Computed values

Measurements on GeS2 (amorphous) find an optical gap of 3.07 eV. With HSE06+D3(BJ), we obtain for germanium disulphide in P4₂/nmc, #137 a theoretical bandgap of 2.36 eV.
Calculations on Ti5V in P-62m with TM yield a theoretical bandgap of 0.00 eV.
Calculations on NaCaCl3 in R3c with r²SCAN yield a theoretical bandgap of 6.35 eV.
Calculations on HfW2N in P4/nmm with HSE yield a theoretical bandgap of 0.00 eV.
Calculations on a nanosheet of Ni₂SnTe₂ (2L, parallel orientation, Te eclipsing Te) with PBEsol+DMFT yield a theoretical bandgap of 0.00 eV.
Calculations on AgCuCdSnSe₄ in I-4, #82 with revPBE0 yield a theoretical bandgap of 1.26 eV.
With HSE, we obtain for VPdAu in Pmmm, #47 (m/n superlattice, m = 1, n = 1) a theoretical bandgap of 0.00 eV.
Experimentally, NbC0.5 (alloy, orthorhombic) has a band gap of 0 eV (a metal, no gap). With optB88-vdW, we obtain for niobium hemicarbide in P-3m1, #164 a theoretical bandgap of 0.00 eV.
Calculations on CsKTl₂Pb₂ in P4mm, #99 with HSE yield a theoretical bandgap of 0.00 eV.
With mBEEF, we obtain for YScC₃N₆ in Cm, #8 (m/n superlattice, m = 1, n = 1) a theoretical bandgap of 2.63 eV.
Calculations on SiGeO₄ in I-4, #82 (m/n superlattice, m = 3, n = 3) with MS0 yield a theoretical bandgap of 4.91 eV.
As measured, CoGe (P213) has a band gap of 0 eV (metallic, no gap). With HSE, we obtain for monoclinic cobalt monogermanide a theoretical bandgap of 0.00 eV.
With HISS, we obtain for Cu₂Al₃ in P-3m1, #164 a theoretical bandgap of 0.00 eV.
Experiment gives Ca3SiO (Pnma) a band gap of 0.87 eV (powder, diffuse reflectance). Calculations on Ca₃SiO in Pm-3m, #221 with MS1 yield a theoretical bandgap of 0.42 eV.
With HSE, we obtain for Eu2HFCl2 in P-4m2 (1 + 1 superlattice) a theoretical bandgap of 2.31 eV.
With HISS, we obtain for AgCuCoSn in Pmmm a theoretical bandgap of 0.00 eV.